Crystal	Symmetry	System	Method	Remark	Result	experimental value
LaHfSbO6	P-1, #2	-	r²SCAN+rVV10	-	V/N 13.1 Å^3/atom	-
tetragonal Mn2RhSn	I-4m2, #119	-	r2SCAN	-	shear modulus G 57 GPa; Young's modulus 148 GPa	-
Fe7Co3Al10	P2/m, #10	-	PBEsol	the magnetic order is undecided	maximum on-site magnetic moment 0.68 Bohr magnetons; saturation magnetization 0.21 T; magnitude of the spin polarisation P at the Fermi energy 69 %; magnetic energy difference ΔE = E_other − EFM (lowest-energy other order) 3 meV per magnetic atom	-
YBeVO4	P2_1/m, #11	-	r2SCAN	-	maximum on-site magnetic moment 1.47 Bohr magnetons; saturation magnetization 0.00 T; magnetic energy difference ΔE = E_other − EFM (lowest-energy other order) -6 meV per magnetic atom	-
HfTi2Se4	Pnnm, #58	-	r²SCAN+rVV10	-	computed band gap 0.00 eV	-
(10-12) Hf3TaFe8 surface	P3m1, #156	-	r2SCAN	-	surface energy 2.77 J/m2	-
Cu4Fe2O5	Pc, #7	-	r²SCANh	-	computed band gap 0.90 eV	-
NiPd3	P6_3/mmc, #194	-	r2SCAN	-	formation energy from the elements 0.04 eV/atom	-
Li2SiO3	Cmc21	-	r2SCAN	-	V/N 9.8 Å^3/atom	volume = 9.83 Å³/atom (298 K, diffraction)
post-aragonite calcium carbonate	-	-	r2SCAN	-	formation energy from the elements -2.29 eV/atom	CaCO3 (R-3c): formation enthalpy = -1206.9 kJ/mol (298 K)
Mg2IrO4	Pna2_1, #33	-	r2SCAN	-	formation energy from the elements -2.04 eV/atom	-
ferric telluride	C2/m, #12	-	r²SCAN+rVV10	-	V/N 23.1 Å^3/atom	-
Ta3BC2	Cmcm	-	r2SCAN	-	shear modulus G 205.6 GPa; Young's modulus 507 GPa	-
NiW2O6	P2_1/c, #14	-	r2SCAN	-	maximum on-site magnetic moment 1.58 Bohr magnetons; saturation magnetization 0.00 T; magnetic energy difference ΔE = E_other − EFM (lowest-energy other order) -25 meV per magnetic atom	-
Ni4Pd4Cu	I4/mmm, #139	-	r²SCAN+DMFT at 600 K with a fixed double counting	-	magnetic-ion character at the poorer band edge in DMFT, set to 0 if gapless or if a wide band determines the gap 0.00 %	-
Sr4Ni2O7	P2_1/c, #14	-	r²SCAN+U	-	bulk modulus B 111 GPa	-
(103) AgCuI2 surface	I-42d, #122	-	r²SCAN+rVV10	-	surface energy 0.26 J/m2	-
ZnMo2O6	P1, #1	-	r2SCAN	-	bulk modulus B 115 GPa	-
CoIn2Te4	P3m1, #156	-	r²SCAN+rVV10	-	bulk modulus B 35 GPa	-
ScMg3W6Si8	P1, #1	-	PBEsol	-	V/N 15.2 Å^3/atom	-
AuHfTiO5	P2/m, #10	-	r²SCAN+U	-	calculated density 8.26 g cm⁻³; energy above the convex hull of competing phases 58 meV atom⁻¹	-
AgCu2AsO4	P1, #1	-	r²SCAN+rVV10	-	V/N 12.2 Å^3/atom	-
Ti4CN2	Pnma, #62	NM calculation	r²SCAN+rVV10	-	V/N 10.9 Å^3/atom	-
Ti3B4C	P63/mmc	-	r2SCAN	-	V/N 8.9 Å^3/atom	-